Computed values

cubic LiMgPdSn in F-43m | optB88-vdW (remark: without LO-TO splitting) | highest Γ-point phonon frequency: 354 cm-1
rosiaite-type lead metaantimonate | PET-OMAD-S (machine-learned potential) (remark: without LO-TO splitting) | highest Γ-point phonon frequency: 619 cm-1
tetragonal NbMo in P4/nmm, superlattice with a 2 + 2 repeat | GGA-PBEsol | ρ × λ (directional average): 6.652 10⁻¹⁶ Ω m² | bulk resistivity × MFP, basal plane: 6.425 10⁻¹⁶ Ω m² | bulk resistivity × MFP, c direction: 7.160 10⁻¹⁶ Ω m² | Hill-averaged Poisson ratio: 0.322 | longitudinal sound velocity v$_l$ (polycrystalline): 6.092 km/s | transverse sound velocity v$_t$ of the polycrystalline aggregate: 3.119 km/s
α-magnesium hydride, at a pressure of 2.5 GPa | GGA-PBEsol | bulk elastic modulus: 60 GPa; vs experiment: MgH2 (P42/mnm) at ambient pressure: bulk modulus 43 GPa (give or take 2, at room temperature)